In3Rh (Cmcm, No. 63); MACE-MPA-0 (machine-learned potential); ΔHf -0.27 eV per atom
C4Cl3CoO4Ge (R3, No. 146), at 1.5 GPa; r2SCAN+rVV10; average electron effective mass 1.93 m_e
Al3S2 (R-3m, No. 166); HSE06; calculated band gap 0.00 eV
Ga3PtY4 (Imm2, No. 44), at 0.5 GPa; HSE06; cell volume per atom 23.4 Å^3/atom
Ti5Co6Ir (Cmmm, No. 65); PBEsol+DMFT; largest long-lived d-shell local moment in the paramagnetic state 0.286 μB; largest unscreened (instantaneous) d-shell local moment 1.611 μB; effective mass enhancement 1.429
ordered HgPbS0.5Se1.5 (P3m1, No. 156); SOGGA11; ΔHf -0.30 eV per atom
SnF2O3S2 (P3_121, No. 152); rev-vdW-DF2; ΔHf -1.26 eV per atom
ZrLa (Pm-3m, No. 221); PBEsol; ΔHf 0.26 eV per atom
IrMoTaV (F-43m, No. 216); r2SCAN+SOC; D(E) averaged from about 0.2 eV below to about 0.2 eV above EF 0.858 states/eV per atom
Mo7Ti (Cmmm, No. 65), -2% biaxial strain in the (100) plane; EAM (force field); cell volume per atom 15.5 Å^3/atom
AgBaPS4 (I-4, No. 82); mBJ; average electron effective mass 3.58 m_e
Al3Ta5 (I4/mcm, No. 140), on the lattice of Ta5Ga3; PBEsol (remark: doubtful: the average over energy may be far from the value at the Fermi level itself, and can even change the other way); D(E) averaged from about 0.4 eV below to about 0.4 eV above EF 0.663 states/eV per atom
HgCl2 (Pnma, No. 62); B3LYP; calculated band gap 4.57 eV; vs experimental value: band gap = 4.4 eV
moganite (SiO2) (C2/c, No. 15), +1.6% biaxial strain in the (010) plane; BKS (force field) (remark: doubtful); cell volume per atom 12.4 Å^3/atom; vs experimental value: unstrained SiO2 (C2/c): volume = 12.67 Å³/atom (298 K, diffraction)
ScLuO3 (R3m, No. 160), on the lattice of GaScO3; B3LYP; calculated minimum direct band gap 5.538 eV
ScNbBi (I4/mmm); r2SCAN; cell volume per atom 22.3 Å^3/atom